We ran DFT (LDA) on the neutral tellurium vacancy (V_Te) (site 1 of 2) in trigonal Zr3Se4Te2 [#156] (36 atoms/cell) (remark: doubtful) and found that its near-Fermi-level density of states (DOS, window half-width ≈ 0.4 eV) is 0.338 states/eV per atom.
When undoped ZnBa2TeO6 (12-layer polytype, R-3m) is measured, the band gap is 3.52 eV (powder, UV-visible absorption). We ran DFT-PBEsol on an antimony substitutional on zinc (Sb_Zn) in cubic ZnBa2TeO6 [#225] (sublattice concentration 1/4) (remark: doubtful) and found that its calculated max. energy gap near EF is 0.866 eV.
When the neutral tellurium vacancy (V_Te) in rhombohedral AgAlTe2 (silver aluminum telluride) [#166] (28 atoms/cell) is calculated with DFT-PBEsol, the near-Fermi-level density of states (DOS, window half-width ≈ 0.4 eV) is 0.235 states/eV per atom.
We ran DFT-PBE on the neutral zirconium vacancy (V_Zr) in rhombohedral Zr3CN [#161] (pure-element reservoirs, 30-atom supercell) and found that its formation energy is 4.2 eV.
When rhombohedral AlInGa2S6 (aluminum indium gallium sulfide) [#146] is calculated with DFT (LDA), the E_f is -0.8 eV per atom.
Experiment gives bulk Sn3La (Pm-3m) a band gap of 0 eV (a metal, no gap). When L12 Sn3La(111) surface (10.9 Å thick film) is calculated with PW91, the calculated bandgap energy is 0.0 eV.
When tetragonal ZnAlGaSe4 (zinc aluminum gallium selenide) [#82] is calculated with DFT-PBE, the V/N is 25 Å^3/atom.
We ran EAM (force field) on trigonal Ni-Cu-Al compound NiCuAl3(11-20) surface [#164] (8.1 Å thick film) and found that its surface energy σ is 1.1 J/m².
When the (11-20) surface of Ga2AlP3 [P3m1] (3.8 Å film) is calculated with WC, the electron affinity is 3.6 eV.
When orthorhombic SnZr2SrBa2O9 [#65] is calculated with MACE-MPA-0 (machine-learned potential), the bulk modulus B0 is 144 GPa.
When cubic SnMg2(111) surface (11.8 Å thick film) is calculated with revPBE, the E_vac − E_VBM is 3.3 eV.
In the lab, bulk Bi2Se3 (tetradymite, R-3m) shows a band gap of 0.27 eV (298 K). When a (100)-oriented surface of orthorhombic Bi2Se3 (bismuth selenide) [#62] (5.8 Å thick film) is calculated with HSE06@PBE, the calculated direct gap Eg,dir is 1.723 eV.
When orthorhombic WTa3O8 (tungsten tantalum oxide) [#65] is calculated with DFT-PBE, the near-Fermi-level density of states (DOS, window half-width ≈ 0.4 eV) is 0.444 states/eV per atom.
We ran PW91 on SnSi2Ge [P3m1] (remark: doubtful: it includes the strain energy of another functional's geometry) and found that its mixing energy relative to SnGe3 and SnSi3 in the P3m1 structure is 20.44 meV atom⁻¹.
When orthorhombic Ti-W compound TiW [#65] is calculated with PBE+rVV10L, the near-Fermi-level density of states (DOS, window half-width ≈ 0.2 eV) is 1.406 states/eV per atom and the mean magnitude of the group velocity on the Fermi surface is 3.967 10⁵ m/s.
As measured, HfTiO4 (orthorhombic alpha-PbO2 type, disordered, Pbcn) has a formation enthalpy of -2034 kJ/mol (powder, 298 K, oxide-melt solution calorimetry with tabulated oxide enthalpies). We ran DFT-PBEsol on monoclinic HfTiO4 (hafnium titanium oxide) [#5] and found that its E_f is -3.4 eV per atom.
We ran DFT (LDA) on tetragonal PdCoGeSi(110) surface [#99] (7.0 Å thick film) and found that its near-Fermi-level density of states (DOS, window half-width ≈ 0.2 eV) is 0.663 states/eV per atom.
When a neutral titanium-on-tin antisite defect (Ti_Sn) in Ti2CSn MAX phase (32 atoms/cell) is calculated with DFT (LDA), the near-Fermi-level density of states (DOS, window half-width ≈ 0.4 eV) is 0.578 states/eV per atom.
When HfSnTeS3 [Pm] is calculated with DFT (LDA), the near-Fermi-level density of states (DOS, window half-width ≈ 0.4 eV) is 0.235 states/eV per atom and the mixing energy relative to HfSnS4 and HfSnTe4 in the P2/m structure is -9.602 meV atom⁻¹.
Experiment gives Pt2Al3 (P-3m1) a = 4.208, c = 5.172 Å (Ni2Al3 type). Experiment gives Pt2Al3 (phase not stated) a density of 9.862 g/cm³ (phase stable below 1794 K, X-ray). When trigonal Pt-Al compound Pt2Al3 [#164] is calculated with DFT-PBEsol, the lattice parameter along the a axis is 4.207 angstrom, the cell length c is 5.178 angstrom, the density ρ is 9.856 g/cm³, the average distance from each atom to its closest neighbor is 2.512 angstrom and the smallest interatomic separation is 2.497 angstrom.
When CrB-type VB(001) surface (10.4 Å thick film) is calculated with DFT-PBE, the surface energy σ is 3.9 J/m².
When a neutral O vacancy (site 4 of 6) in Mg3MnZn2O6 [P3m1] (36-atom cell) is calculated with HSE03 (remark: not the ground state), the net spin magnetization integrated over the cell is 15 μB and the largest atomic spin magnetic moment is 4.002 μB.
We ran DFT-PBE on rock salt VC(001) surface [#225] (18.5 Å thick film) and found that its near-Fermi-level density of states (DOS, window half-width ≈ 0.2 eV) is 0.544 states/eV per atom.
When fluorite-type CuAl2(110) surface (10.1 Å thick film) is calculated with PBEsol+D3, the workfunction is 4.6 eV.
We ran DFT-PBE on a ruthenium substitutional on nickel (Ru_Ni) in cubic NiSi2 (nickel silicide) [#225] (sublattice concentration 1/8) and found that its near-Fermi-level density of states (DOS, window half-width ≈ 0.4 eV) is 0.277 states/eV per atom.
Experimentally, YFe3 (R-3m) has an ordered moment of 1.77 μB (polycrystal, for Fe, 2 K, mean over Fe sites). When rhombohedral Y-Fe compound YFe3 [#166] is calculated with DFT-r2SCAN, the near-Fermi-level density of states (DOS, window half-width ≈ 0.4 eV) is 0.743 states/eV per atom, the spin polarization around the Fermi energy is -57.78 % and the largest atomic spin magnetic moment is 2.607 μB.
We ran DFT (LDA) on orthorhombic Ca2Ge(010) surface (7.2 Å thick film) and found that its E_vac − E_VBM is 2.7 eV.
We ran DFT-PBEsol on a tantalum substitutional on titanium (Ta_Ti) in ZrGa2-type Al2Ti (sublattice concentration 1/12) and found that its near-Fermi-level density of states (DOS, window half-width ≈ 0.4 eV) is 0.468 states/eV per atom.
When P substituting for As in B2AlAsSb2 [P3m1] (1 in 4) is calculated with PBE0, the calculated max. energy gap near EF is 1.983 eV and the calculated electronic gap between occupied and empty levels is 1.983 eV.
We ran DFT-r2SCAN on the neutral molybdenum vacancy (V_Mo) (site 1 of 2) in hexagonal MoN (molybdenum nitride) [#194] (supercell of 32 atoms, under molybdenum-rich conditions) and found that its formation energy is 1.2 eV.
We ran DFT-PBEsol on the neutral zirconium vacancy (V_Zr) in tetragonal Zr2GeSiO8 [#115] (24 atoms/cell) (remark: doubtful) and found that its largest atomic spin magnetic moment is 0.522 μB.
We ran vdW-DF2 on hexagonal CaKCO3F(11-20) surface [#187] (12.9 Å thick film) and found that its calculated bandgap energy is 3.9 eV.